1. GeSiC (space group Imm2), +1.5% uniaxial strain along [100]: HSE06 theoretical band gap 0.5 eV
2. TeS (space group P1): GGA-PBEsol atomic volume 26 Å³ per atom
3. Al₂InPAs₂ (space group P3m1), +2% uniaxial strain along [0001]: GGA-PBEsol strain-induced change in total energy 3.464 meV/atom, uniaxial stress (tension positive) 2.364 GPa
4. WRuCN (space group Pmn2₁): PET-OMAD-S (machine-learned potential) (remark: without LO-TO splitting) top zone-centre optical mode 733 1/cm
5. In5N2As3 (space group R3m), at 3 GPa: HSE03 atomic volume 22 Å³ per atom
6. hexagonal Al₄SiC₄, +2.25% uniaxial strain along [11-20]: r²SCAN (remark: doubtful: a label or description may not fit the structure that was computed) distance from aluminum to the furthest atom in its first coordination sphere 2.177 Å
7. SnGa₂PdCa (space group Fmm2): MS2 theoretical band gap 0.0 eV
8. Mn3Ge (space group P63/mmc): AM05 electronic density of states near the Fermi level (within about 0.2 eV) 1.333 states/eV per atom, spin polarisation in the vicinity of the Fermi level 52.95 %, largest atomic spin magnetic moment 1.430 Bohr magnetons [measured: ordered moment = 2.5 μB (for Mn, roughly, at 100 K, by neutron diffraction, on a powder)]